Calculated properties

BaPbTi2O6 (Pmm2), on the lattice of BaPbZr2O6 | hybrid DFT (HSE06) | calculated VBM–CBM gap 3.07 eV
MnPbCl6 (R3) | DFT (r2SCAN) (remark: doubtful: it includes the strain energy of another functional's geometry) | ΔE_f -1.20 eV atom⁻¹
HgO (P3221) | PBE+D3(BJ) (remark: doubtful) | average distance from each atom to its closest neighbor 2.044 angstrom
Zn3InGaO6 (R3m) | DFT-PBEsol (remark: doubtful: the differences between the cells may be largely numerical noise or rounding) | harmonic average of the effective mass of holes over crystal directions 0.911 m₀
wurtzite BP | DFT-PBEsol | cell volume per atom 11.5 Å3/atom [measured: BP (F-43m): volume 11.68 Å³/atom (diffraction)]
Co3NiSi8 (Cmmm), biaxially strained by -1.5% in the (001) plane | MACE-MPA-0 (machine-learned potential) | cell volume per atom 12.8 Å3/atom
PbSrTi2O6 (P4mm), cell parameters taken from BaSrTi2O6 | DFT-PBE (remark: doubtful) | CBM effective mass 0.74 m₀
AlGa2Sb3 (Imm2), under 8 GPa | PET-OMat-S (machine-learned potential) | cell volume per atom 26.4 Å3/atom